B₃As₂Sb in No. 44 by vdW-DF3-opt1 (remark: doubtful: it includes the strain energy of another functional's geometry) => enthalpy of formation 0.10 eV per atom
ScAlF₆ in No. 225 by PET-MAD-S 1.6 (machine-learned potential) => wavenumber of the lowest-lying optical phonon at the Brillouin zone centre (negative if imaginary) -38.07 cm-1
fergusonite YNbO4 in C2/c by PBEsol => wavenumber of the lowest-lying optical phonon at the Brillouin zone centre (negative if imaginary) 134.9 cm-1, lattice thermal conductivity at 300 K, averaged over x, y and z 5.229 W/mK, κl,avg (300 K, no isotope scattering) 5.230 W/mK
Sc6RuP2 in P-62m by PBEsol+SOC => density of states within about 0.2 eV of the Fermi energy 1.165 states/eV per atom
MoCu₄Al in No. 65 by r2SCAN => density of states within about 0.2 eV of the Fermi energy 0.481 states/eV per atom, orientationally averaged unscreened plasma frequency 4.206 eV, product of resistivity and electron mean free path, averaged over directions 12.54 10⁻¹⁶ Ω m²
Cs2Au2HfSe3S in P1, on the lattice of Cs2Ag2HfSe3S by HSE06 => calculated smallest direct gap 2.283 eV
SiS₂F₅ in No. 12, using the SiSe₂F₅ cell parameters by r2SCAN+D3(BJ) => nearest-neighbor distance averaged over all atoms 1.798 angstrom, average S-site bond length (4 nearest neighbors) 2.447 angstrom
Ba₃PtO₄ in No. 139, -1% equibiaxial strain in (001) by PET-OMat-S+D3(BJ) (machine-learned potential) (remark: without LO-TO splitting) => highest-frequency Γ mode without LO–TO splitting 638 cm-1
TaAs in No. 109, +1.5% uniaxial deformation along [001] by r2SCAN+SOC => calculated Eg 0.00 eV
NbNi₂Si₂ in No. 139 by HSE06 => density of states within about 0.2 eV of the Fermi energy 0.289 states/eV per atom, GH 95.75 GPa, Young's modulus E in the Hill approximation 249.7 GPa, elastic constant C11 299.7 GPa, elastic constant C12 159.8 GPa, elastic constant C13 163.6 GPa
InGa2P3 in Cmc21, -1.2% biaxial strain in the (100) plane by MS1 => calculated smallest direct gap 1.621 eV
Rb₂KAu₃Bi₂ in No. 166, under an applied pressure of 3 GPa by HSE12s => wavenumber of the lowest-lying optical phonon at the Brillouin zone centre (negative if imaginary) 36.07 cm-1
BaSi₂ in No. 191, -1% uniaxial deformation along [11-20] by r2SCAN => atomic volume 25.0 Å3/atom; vs experiment: unstrained BaSi2 (P6/mmm): volume 26.87 Å³/atom (diffraction)
WAl2 in Cmcm, at 6 GPa by optB88-vdW => atomic volume 14.8 Å3/atom
YScHf in No. 107 by PBEsol => atomic volume 24.8 Å3/atom
TeCl₃ in No. 8 by PET-MAD-S 1.6+D3(BJ) (machine-learned potential) (remark: without LO-TO splitting) => highest-frequency Γ mode without LO–TO splitting 326 cm-1
ZnY₂O₄ in No. 63 by PBEsol+U => calculated Eg 2.82 eV
pyrite-type MgSe₂ in No. 205 by WC => enthalpy of formation -0.89 eV per atom
Fe₄HfSi₃ in No. 123, -2% equibiaxial strain in (001) by r2SCAN => wavenumber of the lowest-lying optical phonon at the Brillouin zone centre (negative if imaginary) 180.3 cm-1
YZn3Ga4 in P4/mmm by r2SCAN => enthalpy of formation -0.28 eV per atom
ScAl₄Sb₅ in No. 82 by HSE06 => D_calc 4.123 g/cm^3, nearest-neighbor distance averaged over all atoms 2.693 angstrom, a-axis length 9.882 angstrom, unit-cell parameter c 6.283 angstrom, average Sb-site bond length (4 nearest neighbors) 2.713 angstrom
AlBN2 in Pmc21, at 4 GPa by r2SCAN => a-axis length 2.809 angstrom, lattice constant b 4.982 angstrom, unit-cell parameter c 4.533 angstrom, D_calc 3.444 g/cm^3, nearest-neighbor distance averaged over all atoms 1.651 angstrom, shortest Al nearest-neighbour distance 1.827 angstrom
ScVO₃ in No. 161 by PBEsol => density of states within about 0.4 eV of the Fermi energy 0.474 states/eV per atom, spin polarization around the Fermi energy 94.54 %, GH 75.84 GPa, Young's modulus E in the Hill approximation 202.9 GPa, maximum phonon frequency at Γ (simulation cell) 569.4 cm-1, highest spin moment of any atom 1.517 μB
AgCuZnSiTe₄ in No. 82 by PBEsol (remark: doubtful: the gap is so narrow that the bands may be crossed or inverted) => calculated smallest direct gap 0.108 eV